Simulation summary

When CCaNa4S in No. 187 (+1.5% shear strain between [11-20] and [0001]) is calculated with WC, the computed band gap is 0.00 eV. We ran PBEsol on Co3Pd in No. 44 (-3% uniaxial strain along [100], other dimensions held) and found that its net moment is 1.35 μB per atom. When α-lithium aluminate (+1.6% uniaxial strain along [1-100]) is calculated with PBE, the volume is 8.4 Å³ per atom. Experimentally, unstrained LiAlO2 (P41212) has a volume of 10.52 Å³/atom (diffraction). When cristobalite-type BPO4 in I-4 (-1% biaxial strain in the (001) plane) is calculated with HSE06@PBE, the computed band gap is 9.30 eV. We ran SevenNet-0 (machine-learned potential) on tetranickel nitride (Ni4N) in No. 166 and found that its lowest optical phonon at the zone centre (negative if imaginary) is 79.07 cm⁻¹. When B20 cobalt monosilicide in No. 198 (+1% biaxial strain in the (001) plane) is calculated with LDA, the volume is 10.4 Å³ per atom. We ran PBEsol on Ga6P4SbAs in Cm (remark: without LO-TO splitting) and found that its top optical phonon is 372 cm⁻¹. We ran LDA on BrCs2F6Te in No. 225 (on the lattice of Cs2SeBrF6) and found that its computed band gap is 0.00 eV.